Compound, Space group, System, expt., Functional, Remark, Result
Bi2F8Ni, C2/m, -, -, hybrid DFT (HSE06), not the ground state, largest spin moment on one atom 1.808 μB
Ni3Rb2S4, Fmmm, "(110) facet, 7.5 Å film", -, r2SCAN+rVV10, -, largest spin moment on one atom 0.680 μB
CdCoO2, P4/mmm, -, -, hybrid DFT (HSE06), -, largest spin moment on one atom 2.751 μB
Mg4MnSTe4, I-4, -, -, HISS, -, largest spin moment on one atom 4.604 μB
F6InNi, R-3, "(10-10) facet, 4.4 Å film", -, DFT (r2SCAN), -, largest spin moment on one atom 2.093 μB
Ca2CoWO6, P21/c, -, -, DFT-PBEsol, -, largest spin moment on one atom 2.518 μB
BeMnTe2, Cm, -, -, PBEsol+SOC, not the ground state, "largest spin moment on one atom 4.289 μB; largest orbital moment on one atom, in size 0.023 μB"
trigonal ErK3O8V2, -, -, -, DFT-PBEsol, -, largest spin moment on one atom 2.884 μB
BaI4O12Pd, P1, "O-site F (site 4 of 12), 4.17% F", -, hybrid DFT (HSE06), doubtful: the result may have an error that comes from the set-up or the analysis, largest spin moment on one atom 0.156 μB
trirutile-type nickel tantalate, -, -, "ordered moment 1.93 μB (for Ni, at 2 K, by neutron diffraction, on a powder)", WC, -, largest spin moment on one atom 1.578 μB
BaMnO6Pt, P312, -, -, HISS, -, largest spin moment on one atom 2.736 μB
CoFe3Ni8, Cmmm, -, -, DFT-PBEsol, -, largest spin moment on one atom 2.795 μB; density of states within about 0.4 eV of the Fermi level 0.835 states/eV per atom; spin polarisation near the Fermi level -57.36 %
Co2Rb2RhS4, Fmmm, "(110) facet, 4.9 Å film", -, DFT (LDA), -, largest spin moment on one atom 2.052 μB
Ba4IrO6, R-3c, -, -, SOGGA11, -, largest spin moment on one atom 0.545 μB
Fe3Mn2Ni3Pt2, P4mm, "(110) facet, 5.5 Å film", -, DFT (r2SCAN), not the ground state, largest spin moment on one atom 4.447 μB
Mg4O5V, I4/m, -, -, optB88-vdW, not the ground state, largest spin moment on one atom 2.622 μB